Calculations on rhombohedral CoNi6Pd [R-3m, no. 166] (at 20 GPa) with PET-OMat-S (machine-learned potential) yield an atomic volume of 10.6 Å³/atom.
Experiment gives NaF (Fm-3m) a volume of 12.49 Å³/atom (341 K, diffraction). With DFT-PBEsol, we obtain for NaF [P63/mmc] an atomic volume of 15.2 Å³/atom.
With MACE-MPA-0 (machine-learned potential), we obtain for rhombohedral CdN2Si [R3m, no. 160] (at 16 GPa) an atomic volume of 11.4 Å³/atom.
Calculations on rhombohedral Br2N2VY [R3m, no. 160] (at 0.5 GPa) with PET-OMAD-S+D3(BJ) (machine-learned potential) yield an atomic volume of 16.7 Å³/atom.